Formula  Space group  System  Method  Remark  Formation energy [eV per atom]  expt.
Zn2CdO3  P63mc  -  r²SCAN  -  -1.44  -
InSc2YN4  I4/mmm  -  PET-OMat-S (machine-learned potential)  -  -1.29  -
ordered SnS0.75Se1.25  Cm  Cm ordering, 54% unlike pairs  LDA  doubtful: it includes the strain energy of another functional's geometry  -0.41  -
RhCo  Fd-3m  -  GGA-PBE  doubtful: it includes the strain energy of another functional's geometry  0.13  -
antiperovskite AlSc3C  Pm-3m  -  GGA-PBE  -  -0.62  -
NbZr2CN2  Pm  -  LAK  doubtful: it includes the strain energy of another functional's geometry  -0.99  -
Al2BiScO6  R3  -  GGA-PBE  -  -2.62  -
TaAlS4  Cmmm  -  GGA-PBE  -  -0.94  -
ordered Sc0.25Al0.75N  P3m1  -  GGA-PBE  -  -1.40  -
MgCuO2  P3m1  -  GGA-PBE  -  -1.52  -
CoSiO3  R-3  -  PBE+U  -  -2.38  -
ordered HfSi0.5Ge0.5  C2/m  -  optB88-vdW  -  -0.42  -
Cr3P  I-42m  -  r²SCAN  doubtful: it includes the strain energy of another functional's geometry  -0.11  Cr3P (I-4): formation enthalpy -184 kJ/mol (give or take 0.017, at 298 K, from vapour pressures by Knudsen effusion)
Cd3Ga2SiO8  Cm  -  GGA-PBE  -  -1.50  -
ordered Cd0.5Zn2.5P2  P-42m  -  GGA-PBEsol  -  0.06  -
ordered Hg0.5Zn0.5Te  P-4m2  -  PBE+D3(BJ)  doubtful: it includes the strain energy of another functional's geometry  -0.21  -
A15 V3Si  -  -  MACE-MPA-0 (machine-learned potential)  -  -0.46  formation enthalpy -163 kJ/mol (give or take 0.018, at 298.15 K, by fluorine combustion calorimetry)
BiPb2InO6  Fm-3m  -  GGA-PBE  -  -1.02  -
Hf2CoPtSi4  Pm  -  MACE-MPA-0 (machine-learned potential)  doubtful: it relaxed to a cell whose proportions differ from the given one's by over 8%  -0.48  -
WHfO5  C2/m  Cm ordering, 86% unlike pairs  GGA-PBEsol  -  -2.78  -
Sc4Y3N7  R-3m  R-3m ordering, 29% unlike pairs  GGA-PBE  -  -1.79  -
cubic Laves phase Zn2Mg  -  initial structure: Fd-3m  revTPSS  doubtful: it includes the strain energy of another functional's geometry  -0.13  Zn2Mg (ε): formation enthalpy -32.7 kJ/mol
Ta2MoN3  P-62m  -  MACE-MPA-0 (machine-learned potential)  -  -0.78  -
Mg3B2Se6  Pnnm  -  PBE+D3  doubtful: it includes the strain energy of another functional's geometry  -0.75  -